lead zirconate titanate 50/50 in I4mm was studied in DFT-LDA, where its volume equals 12.9 Å³ per atom.

Th$_{3}$FePt$_{2}$Pb$_{3}$ in P$\bar{6}$ was studied in DFT (PBEsol), where its volume equals 22.9 Å³ per atom.

MgPbO$_{2}$ in P4mm was studied in rev-vdW-DF2, where its volume equals 18.0 Å³ per atom.

Mo$_{3}$Co$_{3}$Sn$_{2}$Si$_{2}$ in Pm was studied in PET-OMat-S (machine-learned potential), where its volume equals 15.5 Å³ per atom.

Within DFT (PBEsol), MnP-type PdSi in Pnma is found to have a volume of 14.6 Å³ per atom. Experimentally, PdSi (Pnma) has a volume of 14.65 Å³/atom (diffraction).

ordered Ga$_{0.8}$Al$_{0.2}$P in R3m was studied in DFT (PBEsol), where its volume equals 20.2 Å³ per atom.

BaSrLaRuO6 in R3 was studied in DFT (PBEsol), where its volume equals 15.0 Å³ per atom.

TaAsO5 in C2/c was studied in r2SCAN meta-GGA, where its volume equals 13.6 Å³ per atom.